ZrRhGe2 (Pbam): calculated and measured properties

### Volume
| source | value | notes |
|---|---|---|
| DFT (r2SCAN) | 16.46 Å³/atom | calculated |
| lab | 16.56 Å³/atom | diffraction |